Calculated properties

[r²SCAN] Ba2LaCoO6 (Fm-3m), +2% biaxial strain in the (001) plane (remark: doubtful): energy relative to the unstrained cell = 9.848 meV/atom
[r²SCAN] KAgCl3 (C2/c): density = 3.040 g/cm³, mean distance to the nearest neighbour = 2.528 Å, lattice constant a = 15.65 Å, lattice constant b = 4.264 Å, lattice constant c = 9.879 Å, β of the conventional cell = 122.9 °
[r²SCAN-L] TiMoAuAl5 (Pmm2): formation energy = -0.35 eV per atom
[PBEsol+D3(BJ)] CH3Cl3Sn (Pnma), [001]–[010] shear strain: +1.2% (remark: doubtful): hole mass (harmonic mean over directions) = 1.740 m_e
[PBEsol] Sr2Nb2O7 (Cmc21), -4.5% biaxial strain in the (001) plane: volume = 13.2 Å³ per atom [experimental value: unstrained Sr2Nb2O7 (Cmc21): volume 13.58 Å³/atom (diffraction)]
[r²SCAN] Lu2CN2O2 (P-3m1): mean electron effective mass = 0.62 electron masses
[PBEsol+DMFT] BaTi2AlO6 (Cm), uniaxial [001] strain of -1%: largest lasting moment of a d shell in the paramagnet = 0.982 μB, largest instantaneous moment of a d shell = 1.385 μB
[PBEsol] KAlSe2 (I-42d): calculated smallest direct gap = 2.599 eV